{"compound": "rhombohedral Ca3BiCoO6", "space_group": "R-3c", "method": "PBE+U", "ΔE_f [eV per atom]": -2.44}
{"compound": "rhombohedral PbSi3", "space_group": "R3m", "system": "in the SnSi3 lattice", "method": "LDA", "minimum optical phonon frequency ω_min at the Γ point (imaginary modes negative) [cm⁻¹]": 64.51}
{"compound": "Hf2ZrC3", "space_group": "Cmcm", "system": "-0.8% biaxial strain in the (001) plane", "method": "PBE", "calculated band gap [eV]": 0.00}
{"compound": "2H-SiGe", "method": "PET-MAD-S 1.6 (machine-learned potential)", "modulus of rigidity (Hill average) [GPa]": 49.00, "aggregate Young's modulus Y (VRH) [GPa]": 122.1, "energy difference ΔE with respect to the I-4m2 phase [meV atom⁻¹]": 22.62, "ν (Hill average)": 0.246, "H_V (empirical estimate) [GPa]": 7.400, "longitudinal wave velocity of the polycrystalline aggregate [km s⁻¹]": 6.104}
{"compound": "TlSrWNbO6", "space_group": "F-43m", "method": "SevenNet-l3i5 (machine-learned potential)", "average volume per atom [A^3/atom]": 13.9}
{"compound": "cubic MoMnCoAl", "space_group": "P-43m", "method": "PBE", "lattice parameter a [Å]": 5.873}
{"compound": "NiSi", "space_group": "P63/mmc", "system": "started as NiAs type", "method": "BLYP", "average volume per atom [A^3/atom]": 13.5, "experiment": "NiSi (Pnma): volume = 12.15 Å³/atom (diffraction)"}
{"compound": "monoclinic Ge5SnN8", "space_group": "Pm", "method": "rSCAN", "calculated band gap [eV]": 1.78}
{"compound": "wurtzite CdS", "space_group": "P63mc", "method": "optB88-vdW", "average volume per atom [A^3/atom]": 25.9, "experiment": "volume = 25.12 Å³/atom (diffraction)"}
{"compound": "trigonal In2GaAlO4", "space_group": "P312", "method": "MACE-MPA-0 (machine-learned potential)", "modulus of rigidity (Hill average) [GPa]": 64.64, "aggregate Young's modulus Y (VRH) [GPa]": 166.2, "maximum phonon frequency at Γ (simulation cell) [cm⁻¹]": 582.9, "energy relative to the P-3m1 ordering [meV atom⁻¹]": -2.386}
{"compound": "CsAuLiCl3", "space_group": "Ama2", "method": "PBE", "remark": "without LO-TO splitting", "highest optical phonon frequency at Γ [cm⁻¹]": 438}
{"compound": "10H-SiC", "space_group": "P3m1", "system": "-2% axial strain in the [0001] direction", "method": "GFN1-xTB (tight binding)", "electron band mass [mₑ]": 0.61, "experiment": "unstrained SiC (phase not stated): electron mass = 0.6 m_e"}
{"compound": "Pb2V2O7", "space_group": "Fd-3m", "method": "PBE", "modulus of rigidity (Hill average) [GPa]": 72.82, "aggregate Young's modulus Y (VRH) [GPa]": 188.5, "C11 [GPa]": 244.7, "C12 [GPa]": 106.8, "C44 [GPa]": 75.55}
{"compound": "LuIn3", "space_group": "Pm-3m", "system": "on the lattice of LaIn3", "method": "PET-OMAD-S (machine-learned potential)", "modulus of rigidity (Hill average) [GPa]": 12.62, "aggregate Young's modulus Y (VRH) [GPa]": 33.87, "C11 [GPa]": 51.00, "C12 [GPa]": 27.94, "C44 [GPa]": 13.41, "ν (Hill average)": 0.342}
{"compound": "monoclinic Co3Ni2Si10", "space_group": "C2/m", "system": "-3% axial strain in the [010] direction", "method": "SCAN", "DOS within ~0.4 eV of E_F [states/eV per atom]": 0.203}
{"compound": "monoclinic Al4HfGeSi2O14", "space_group": "Cm", "method": "rSCAN", "remark": "doubtful", "directionally averaged hole effective mass (harmonic mean) [mₑ]": 3.031}
{"compound": "monoclinic GaSe", "space_group": "C2/m", "method": "rev-vdW-DF2", "average volume per atom [A^3/atom]": 24.9, "experiment": "GaSe (P63/mmc): volume = 24.13 Å³/atom (diffraction)"}
{"compound": "monoclinic FeNiSi2", "space_group": "P2_1", "method": "PBE", "shortest Fe–neighbor distance in the first coordination shell [Å]": 2.286, "first-shell Fe bond distance (max.) [Å]": 2.804}
{"compound": "trigonal ZnSiN2", "space_group": "P3m1", "method": "PBE", "C13 [GPa]": 76.82, "C33 [GPa]": 367.4, "C44 [GPa]": 72.18}
{"compound": "tetragonal SnO2", "space_group": "P4_2/nmc", "method": "GW (G0W0@PBEsol)", "calculated direct gap E_g,dir [eV]": 1.972, "experiment": "SnO2 (tetragonal, P42/mnm): band gap = 3.6 eV"}
{"compound": "orthorhombic Li2CrO4", "space_group": "Cmcm", "method": "PBEsol", "v_t (polycrystal) [km s⁻¹]": 3.041, "elastic Debye temperature θ_D [K]": 459.1}
{"compound": "tetragonal Fe5Co6Pt2Ni", "space_group": "P4mm", "system": "-1.5% axial strain in the [110] direction", "method": "PBEsol", "mean transverse strain ε_trans [%]": 0.548}
{"compound": "CPb9", "space_group": "I-4", "method": "SevenNet-l3i5 (machine-learned potential)", "remark": "doubtful: it relaxed to a cell whose proportions differ from the given one's by over 8%", "average volume per atom [A^3/atom]": 33.3}
{"compound": "4H-Ag", "space_group": "P63/mmc", "system": "+4.5% shear strain between [0001] and [11-20]", "method": "PBE+D3(BJ)", "calculated band gap [eV]": 0.00, "experiment": "unstrained Ag (phase not stated): band gap = 0 eV (a metal, no gap)"}